Calculated properties

Crystal  Space group  Case  Method  Remark  Result  observed
ZnTlAsSe  R3m  -  optB88-vdW  -  density of states within about 0.2 eV of the Fermi level 0.044 states/eV per atom  -
ScAgZnAl  F-43m  under biaxial strain of +3% in the (001) plane, other dimensions fixed  OFR2  doubtful: the average over energy may be far from the value at the Fermi level itself, and can even change the other way  density of states within about 0.2 eV of the Fermi level 0.314 states/eV per atom  -
NbMo4Si  Amm2  +2% uniaxial deformation along [001], cell otherwise fixed  r2SCAN+SOC  -  density of states within about 0.2 eV of the Fermi level 0.795 states/eV per atom; energy relative to the unstrained cell 6.624 meV/atom; uniaxial stress, positive in tension 6.787 GPa  -
SnCo3Ge2  P6/mmm  -  HSE03  -  density of states within about 0.2 eV of the Fermi level 0.257 states/eV per atom  -
IrAuIn2  Pmmm  -  HSE06 hybrid DFT  -  density of states within about 0.2 eV of the Fermi level 0.285 states/eV per atom; mean Fermi velocity 9.253 10⁵ m/s  -
TaNb2Co2Mo  Cmmm  -  HSE06 hybrid DFT  -  density of states within about 0.2 eV of the Fermi level 0.682 states/eV per atom  -
LiMn3S4F2  P-3m1  -1% uniaxial deformation along [11-20]  DFT-LDA  -  density of states within about 0.2 eV of the Fermi level 0.397 states/eV per atom; spin polarisation near the Fermi level 63.77 %; largest spin moment on one atom 4.205 μB  -
Cu3Rh2Pt  P3m1  -  DFT-LDA  -  density of states within about 0.2 eV of the Fermi level 1.146 states/eV per atom  -
AgCu2Ga  P-6m2  at the lattice parameters of AgCu2Al  LDA (VWN)  -  density of states within about 0.2 eV of the Fermi level 0.224 states/eV per atom; mean Fermi velocity 9.910 10⁵ m/s  -
HfTaF6  Fm-3m  -  DFT-LDA  doubtful: a missing or small moment may come from starting with too little spin, or none  density of states within about 0.2 eV of the Fermi level 0.922 states/eV per atom  -
MoV2C2  R-3m  -  vdW-DF-cx  -  density of states within about 0.2 eV of the Fermi level 0.759 states/eV per atom  -
Ta3Pb  P4/mmm  -  GAM  -  density of states within about 0.2 eV of the Fermi level 0.570 states/eV per atom; mean Fermi velocity 4.110 10⁵ m/s  -
Nb5Mo3  P4/mmm  +2% equibiaxial strain in (100)  r2SCAN meta-GGA  -  density of states within about 0.2 eV of the Fermi level 0.827 states/eV per atom; energy relative to the unstrained cell 16.77 meV/atom; mean in-plane stress, positive in tension 7.290 GPa  -
Ti3TaC  Pm-3m  -  HSE06 hybrid DFT  -  density of states within about 0.2 eV of the Fermi level 0.852 states/eV per atom  -
Sc2PSe  P4/mmm  -  mBEEF  -  density of states within about 0.2 eV of the Fermi level 0.379 states/eV per atom; mean Fermi velocity 6.493 10⁵ m/s  -
Sr2CuZn  R3m  +3.6% uniaxial deformation along [11-20]  rVV10  -  density of states within about 0.2 eV of the Fermi level 0.678 states/eV per atom; mean Fermi velocity 4.922 10⁵ m/s  -
HfTi2InB  P4/mmm  -  TM  -  density of states within about 0.2 eV of the Fermi level 0.645 states/eV per atom  -
body-centered cubic tantalum metal  -  -1% uniaxial deformation along [001]  DFT (PBEsol)  -  density of states within about 0.2 eV of the Fermi level 1.329 states/eV per atom; mean Fermi velocity 6.059 10⁵ m/s; Drude plasma energy (mean over directions) 9.125 eV; Drude plasma energy (in the basal plane) 9.056 eV; Drude plasma energy (along c) 9.262 eV; resistivity times mean free path, ρλ (mean over directions) 4.111 10⁻¹⁶ Ω m²  unstrained Ta (Im-3m): plasma energy = 7.2 eV (295 K, Drude fit), plasma energy = 6.2 eV
HfTaB4  P6/mmm  at the lattice parameters of HfZrB4  mBEEF  -  density of states within about 0.2 eV of the Fermi level 0.236 states/eV per atom  -
B2 PdIn  -  +2.25% uniaxial deformation along [111], cell otherwise fixed  LAK  -  density of states within about 0.2 eV of the Fermi level 0.341 states/eV per atom; mean Fermi velocity 10.52 10⁵ m/s; energy relative to the unstrained cell 3.714 meV/atom; uniaxial stress, positive in tension 3.319 GPa  -
WAg3  Pmmm  -  optB86b-vdW  -  density of states within about 0.2 eV of the Fermi level 0.598 states/eV per atom; mean Fermi velocity 3.981 10⁵ m/s  -
YLaRu2Sn2  P4mm  at the lattice parameters of CaLaRu2Sn2  HSE06 hybrid DFT  -  density of states within about 0.2 eV of the Fermi level 0.514 states/eV per atom  -
BaMgZn2Ga2  P-3m1  -  r2SCAN meta-GGA  -  density of states within about 0.2 eV of the Fermi level 0.420 states/eV per atom; Drude plasma energy (mean over directions) 4.639 eV; Drude plasma energy (in the basal plane) 4.947 eV; Drude plasma energy (along c) 3.950 eV; resistivity times mean free path, ρλ (mean over directions) 15.64 10⁻¹⁶ Ω m²; resistivity times mean free path, ρλ (in the basal plane) 14.24 10⁻¹⁶ Ω m²  -
CuNi4AlP  P4/mmm  on the lattice of PdNi4AlP  HISS  -  density of states within about 0.2 eV of the Fermi level 0.295 states/eV per atom  -
Y2PtCd  Fm-3m  -  DFT-LDA  -  density of states within about 0.2 eV of the Fermi level 0.561 states/eV per atom; mean Fermi velocity 4.594 10⁵ m/s  -
GaAlNAs  P3m1  pressure: 6 GPa  DFT-LDA  -  density of states within about 0.2 eV of the Fermi level 0.136 states/eV per atom  -
rock-salt indium monotelluride  -  [001]–[110] shear strain: +1.5%  SCAN  -  density of states within about 0.2 eV of the Fermi level 0.467 states/eV per atom; mean Fermi velocity 9.923 10⁵ m/s  -
Ti3Cu  Pm-3n  -  HISS+SOC  -  density of states within about 0.2 eV of the Fermi level 0.687 states/eV per atom  -
SrCr2C2  I4/mmm  +0.5% equibiaxial strain in (001)  r2SCAN+rVV10  -  density of states within about 0.2 eV of the Fermi level 0.467 states/eV per atom; spin polarisation near the Fermi level 24.42 %; largest spin moment on one atom 1.819 μB  -
Mg2ZnSi  Amm2  -  DFT (PBEsol)  -  density of states within about 0.2 eV of the Fermi level 0.285 states/eV per atom; mean Fermi velocity 8.767 10⁵ m/s; shear modulus (Hill average) 32.71 GPa; Young's modulus (Hill average) 82.82 GPa; Drude plasma energy (mean over directions) 5.901 eV; resistivity times mean free path, ρλ (mean over directions) 13.98 10⁻¹⁶ Ω m²  -
AgSb  Fm-3m  -  LAK  -  density of states within about 0.2 eV of the Fermi level 0.556 states/eV per atom; mean Fermi velocity 10.54 10⁵ m/s  -
Co2ZnGe2  P-3m1  at the lattice parameters of Co2SiGe2  HSE06 hybrid DFT  -  density of states within about 0.2 eV of the Fermi level 0.362 states/eV per atom  -